Compound	Space group	Case	Theory	Remark	Result	measured
CTe₂ (carbon ditelluride)	Pa3̄, no. 205	at 3 gigapascals	rev-vdW-DF2	doubtful: the differences between the cells may be largely numerical noise or rounding; without LO-TO splitting	highest Γ-point phonon frequency 1051 1/cm	-
NaMgSb	F-43m	-	HSE06 hybrid DFT	-	theoretical E_gap 1.77 eV	-
VTi₂Si₂	P4/mbm, no. 127	under uniaxial strain of -1% in the [110] direction	GGA-PBEsol	-	lowest optical-branch frequency at the BZ center (negative for an imaginary mode) 139.8 1/cm	-
CaZrO₃ (calcium zirconate)	R3̄, no. 148	-	GGA-PBEsol	-	m_e* 1.82 m₀	-
TiBa₆O₈	Fm3̄m, no. 225	-	PET-MAD-S 1.6+D3(BJ) (machine-learned potential)	-	lowest optical-branch frequency at the BZ center (negative for an imaginary mode) -39.84 1/cm	-
ZrNiO₃	R3̄, no. 148	biaxial ε_∥ = +0.5%, (101̄0) plane	r2SCAN meta-GGA	-	average volume per atom 11.4 Å^3/atom	-
3R-tungsten disulfide	R3m, no. 160	at 1.5 gigapascals	GFN1-xTB (tight binding)	-	average volume per atom 16.5 Å^3/atom	WS2 (R3m) at ambient pressure: volume = 17.74 Å³/atom (diffraction)
WNbO₄	P2/m, no. 10	-	r²SCAN+rVV10	-	average volume per atom 11.9 Å^3/atom	-
VCu₃Se₃Te	R3m, no. 160	-	GGA-PBEsol	-	C13 28.12 GPa; C33 69.79 GPa; C44 26.93 GPa; ν_VRH 0.258; polycrystalline longitudinal sound velocity 3.522 km s⁻¹; polycrystalline transverse sound velocity 2.012 km s⁻¹	-
Ga2AlBN4	P-42m	-0.75% biaxial strain in the (001) plane	PET-OMAD-S (machine-learned potential)	-	E_strained − E_unstrained 1.201 meV atom⁻¹; mean in-plane stress (negative in compression) -2.675 GPa	-
Ru₃CoMo₄W₂	Amm2, no. 38	-	GGA-PBEsol	doubtful: the cell and its end members may not have kept one structure	WMo₂Co₂–WMo₂Ru₂ mixing energy (I4mm endmembers as reference) -0.712 meV atom⁻¹	-
AgLa₃O₆	P2/m, no. 10	-	r2SCAN meta-GGA	-	formation energy -2.86 eV atom⁻¹	-